Simulation summary

When Mg1 O2 Zn1 (P3m1) is calculated with WC, the theoretical largest spacing between adjacent energy levels near the Fermi level is 1.687 eV and the theoretical ε(lowest unoccupied) − ε(highest occupied) is 1.687 eV. Experiment gives Mg0.5Zn0.5O (alloy) a band gap of 4.5 eV (film, metastable solid solution).

We ran GGA-PBEsol on zinc silicon nitride (ZnSiN2) (P3m1) (-0.75% biaxial strain in the (0001) plane, indexed on the ordered cell) and found that its theoretical largest spacing between adjacent energy levels near the Fermi level is 0.774 eV and its theoretical ε(lowest unoccupied) − ε(highest occupied) is 0.774 eV.

When carbon incorporated on the nitrogen sublattice (CN) (site 1 of 2) in β-silicon nitride (P63/m) (1/24 substitution) is calculated with GGA-PBEsol, the theoretical largest spacing between adjacent energy levels near the Fermi level is 2.773 eV and the theoretical ε(lowest unoccupied) − ε(highest occupied) is 0.715 eV. In experiments on undoped Si3N4 (amorphous), the band gap is 5.0 eV (stoichiometric).

We ran PBE0@PBE on sulfur incorporated on the chlorine sublattice (SCl) (site 2 of 2) in As1 Cl5 Mg4 (P31m) (1/15 substitution) and found that its theoretical largest spacing between adjacent energy levels near the Fermi level is 2.977 eV, its theoretical ε(lowest unoccupied) − ε(highest occupied) is 1.036 eV, its total spin magnetic moment of the cell is 1 μB and its largest local magnetic moment (spin contribution) is 0.190 μB.

We ran r2SCAN+D3(BJ) on silicon incorporated on the gallium sublattice (SiGa) (site 4 of 4) in Ga4 S1 Te3 (P1) (1/16 substitution) and found that its theoretical largest spacing between adjacent energy levels near the Fermi level is 0.915 eV and its theoretical ε(lowest unoccupied) − ε(highest occupied) is 0.000 eV.

When Ag2BiO3 (Pc) is calculated with HSE06 (remark: doubtful), the theoretical largest spacing between adjacent energy levels near the Fermi level is 1.401 eV. When Ag2BiO3 (Pnn2) is measured, the optical gap is 1.25 eV (roughly, at an unstated temperature, by spectroscopic ellipsometry, on a polycrystal).

We ran GGA-PBE on Al1 As5 Ga4 (Cm) and found that its theoretical largest spacing between adjacent energy levels near the Fermi level is 0.888 eV and its theoretical ε(lowest unoccupied) − ε(highest occupied) is 0.888 eV. As measured, Al0.2Ga0.8As (alloy, F-43m) has a band gap of 1.7 eV (film, host layers of quantum well solar cell).

When SnSSe (P-3m1) is calculated with r2SCAN+D3(BJ), the theoretical largest spacing between adjacent energy levels near the Fermi level is 1.258 eV and the theoretical ε(lowest unoccupied) − ε(highest occupied) is 1.258 eV. As measured, SnSSe (alloy, P-3m1) has a band gap of 1.59 eV (nanostructure, diffuse reflectance).

When a neutral strontium-site vacancy (VSr) in Ba1 O9 Sr2 Ti3 (P-3m1) (cell size N_atoms = 30) is calculated with GGA-PBE, the theoretical largest spacing between adjacent energy levels near the Fermi level is 1.973 eV and the theoretical ε(lowest unoccupied) − ε(highest occupied) is 0.000 eV.

When beta-silicon carbide is calculated with vdW-DF-C09, the theoretical largest spacing between adjacent energy levels near the Fermi level is 1.311 eV and the theoretical ε(lowest unoccupied) − ε(highest occupied) is 1.311 eV. Experiment gives SiC (F-43m) a band gap of 2.4 eV (cubic 3C zincblende).

When a neutral tellurium-site vacancy (VTe) in Se1 Te2 Zn3 (I-4m2) (cell size N_atoms = 30) is calculated with HSE06@PBE, the theoretical largest spacing between adjacent energy levels near the Fermi level is 2.074 eV and the theoretical ε(lowest unoccupied) − ε(highest occupied) is 2.074 eV.

When bromine incorporated on the sulfur sublattice (BrS) (site 1 of 3) in a sheet of Pt4 S7 Se1 (1/21 substitution) is calculated with HSE06, the theoretical largest spacing between adjacent energy levels near the Fermi level is 1.721 eV, the theoretical ε(lowest unoccupied) − ε(highest occupied) is 0.182 eV and the largest local magnetic moment (spin contribution) is 0.146 μB.

When As substituting for Se in BiSbSeTe2 (R3m) (25% As) is calculated with r2SCAN+D4, the theoretical largest spacing between adjacent energy levels near the Fermi level is 0.351 eV and the theoretical ε(lowest unoccupied) − ε(highest occupied) is 0.000 eV.

We ran PW91 on a neutral nitrogen-site vacancy (VN) (site 1 of 4) in Ge3 N4 O2 Si1 (P1) (cell size N_atoms = 30) and found that its theoretical largest spacing between adjacent energy levels near the Fermi level is 1.466 eV.

We ran PBE+D3(BJ) on Ge1 N4 Si1 Sn1 (Pm) and found that its theoretical largest spacing between adjacent energy levels near the Fermi level is 1.512 eV and its theoretical ε(lowest unoccupied) − ε(highest occupied) is 1.512 eV.

When phosphorus incorporated on the oxygen sublattice (PO) (6-fold site) in H2 Mg2 O3 (P-3m1) (1/12 substitution) is calculated with LDA, the theoretical largest spacing between adjacent energy levels near the Fermi level is 1.452 eV and the theoretical ε(lowest unoccupied) − ε(highest occupied) is 0.000 eV.

When C6 Si5 Zr1 (R3) is calculated with HSE06@PBE, the theoretical largest spacing between adjacent energy levels near the Fermi level is 2.103 eV and the theoretical ε(lowest unoccupied) − ε(highest occupied) is 2.103 eV.

When Ga substituting for Zn in ScZnInO4 (R3m) (1 in 4) is calculated with GGA-PBEsol, the theoretical largest spacing between adjacent energy levels near the Fermi level is 1.826 eV and the theoretical ε(lowest unoccupied) − ε(highest occupied) is 0.000 eV.

We ran HSE06 on neutral indium on the scandium site (InSc) (site 1 of 2) in Ga1 In1 O6 Sc2 (R3) (cell size N_atoms = 40) and found that its theoretical largest spacing between adjacent energy levels near the Fermi level is 4.450 eV and its theoretical ε(lowest unoccupied) − ε(highest occupied) is 4.450 eV.

When oxygen incorporated on the nitrogen sublattice (ON) (next to 1 Ge and 2 Si) in Ge1 N8 Si5 (I-4) (1/16 substitution) is calculated with LDA, the theoretical largest spacing between adjacent energy levels near the Fermi level is 1.842 eV and the theoretical ε(lowest unoccupied) − ε(highest occupied) is 0.000 eV.

We ran HSE06@PBE on a neutral Si-on-Ge antisite in SnGe2Si3N8 (C2) (28-atom cell) and found that its theoretical largest spacing between adjacent energy levels near the Fermi level is 3.838 eV and its theoretical ε(lowest unoccupied) − ε(highest occupied) is 3.838 eV.

We ran HSE06@PBE on CsHSO4 (P21/c) and found that its theoretical largest spacing between adjacent energy levels near the Fermi level is 7.568 eV and its theoretical ε(lowest unoccupied) − ε(highest occupied) is 7.568 eV.

When Hf1 O8 Ti1 Zr2 (I-4) is calculated with HSEsol, the theoretical largest spacing between adjacent energy levels near the Fermi level is 5.028 eV and the theoretical ε(lowest unoccupied) − ε(highest occupied) is 5.028 eV.

We ran HSEsol on aluminum monoxycarbide (Al2CO) (Ima2) and found that its theoretical largest spacing between adjacent energy levels near the Fermi level is 0.522 eV and its theoretical ε(lowest unoccupied) − ε(highest occupied) is 0.522 eV.